| Formula | Symmetry | Case | Method | Remark | me* [m0] | experiment |
|---|---|---|---|---|---|---|
| rhombohedral Al3GaBP5 | R3m | +0.5% biaxial strain parallel to (10-10) | r²SCAN | - | 0.21 | - |
| orthorhombic chlorogermane (GeH3Cl) | Cmc21 | at 4 gigapascals | r2SCAN+D3(BJ)-ATM | doubtful | 0.50 | - |
| KClF6 | R-3m | -0.8% biaxial strain in the (11-20) plane | BLYP+D3 | doubtful | 1.48 | - |
| monoclinic ordered Sr0.25Ca0.75O3 | C2 | - | vdW-DF3-opt2 | - | 1.61 | - |
| trigonal FeAcLiH6 | P3m1 | - | r²SCAN | - | 0.97 | - |
| Li2SnGeSe4 | I-42m | - | AM05 | doubtful | 0.30 | - |
| orthorhombic ordered AlP0.625As0.375 | Amm2 | - | GGA-PBEsol | doubtful | 0.31 | - |
| wurtzite cadmium telluride | P63mc | under +1.2% shear between [11-20] and [1-100] | GGA-PBEsol | - | 0.06 | unstrained CdTe (F-43m): electron mass 0.098 m_e |
| 8H-zinc sulfide | P63mc | +2.4% biaxial strain parallel to (11-20) | N12 | - | 0.19 | unstrained ZnS (hexagonal (C6v)): electron mass 0.28 m_e (single crystal) |
| rhombohedral ordered Zn0.4Mg0.6S0.8Se0.2 | R3m | - | mBJ | - | 0.31 | - |
| orthorhombic BiSbOS2 | Cmc21 | - | r²SCAN | - | 0.38 | - |
| h-boron nitride | - | under uniaxial strain of +1.5% in the [1-100] direction | r2SCAN+rVV10 | - | 0.54 | - |
| triclinic C26H26Br2N2Te3 | P-1 | - | DFT-LDA | - | 1.52 | - |
| tetragonal Ta2BaK2O7 | I4/mmm | - | HSE | - | 0.45 | - |
| trigonal ordered In0.5Ga0.5P | P3m1 | +3% biaxial strain parallel to (0001) | HSE | - | 0.18 | In0.5Ga0.5P (alloy, F-43m): electron mass 0.092 m_e (film, optically detected cyclotron resonance) |
| cubic BaCsP | F-43m | - | r²SCAN | doubtful | 0.28 | - |